DFT results

V2CAs MAX phase; HSEsol; Debye temperature: 694 K; vs experiment: Debye temperature 444 K (211 MAX phase, calorimetric)
CsCl-type TmCd (Pm-3m); r²SCANh; Debye temperature: 221 K
NdAlGe (I41md); r²SCAN0; Debye temperature: 376 K
zinc blende gallium antimonide; HSEsol; Debye temperature: 278 K; vs experiment: Debye temperature 265 K
CsCl-type PdIn; B3LYP; Debye temperature: 186 K
cubic zinc telluride; HSEsol; Debye temperature: 232 K; vs experiment: Debye temperature 219.3 K (calorimetric, extrapolated to 0 K)
monoclinic gallium(II) telluride; HSE06+D3; Debye temperature: 201 K; vs experiment: Debye temperature 158 K (monoclinic)
BaMn2Sb2 (I4/mmm); PBE0; Debye temperature: 204 K; vs experiment: Debye temperature 202 K (tetragonal ThCr2Si2-type, calorimetric, heat capacity)
monteponite (cadmium(II) oxide); hybrid DFT (HSE06); Debye temperature: 362 K; vs experiment: Debye temperature 415 K (cubic)
Rh (Fm-3m); HSEsol; Debye temperature: 534 K; vs experiment: Debye temperature 480 K (compiled low-temperature limit)
ZnWO4 (P2/c); B3LYP; Debye temperature: 322 K
rock salt rubidium bromide (Fm-3m); r²SCAN0; Debye temperature: 141 K; vs experiment: Debye temperature 130 K (298 K, from elastic constants)
BaMn2P2 (I4/mmm); PBE0; Debye temperature: 313 K; vs experiment: Debye temperature 348 K (ThCr2Si2-type tetragonal, single crystal, calorimetric, low-temperature heat capacity)
B2 GdRh; HSE06+D3; Debye temperature: 227 K; vs experiment: Debye temperature 198 K (CsCl type, polycrystal, calorimetric, heat pulse calorimetry)
γ-Si3N4 (Fd-3m); PBE0; Debye temperature: 1337 K; vs experiment: Si3N4 (amorphous): Debye temperature 985 K
3C-SiC (F-43m); PBE0; Debye temperature: 1191 K; vs experiment: Debye temperature 1200 K (3C, 300 K)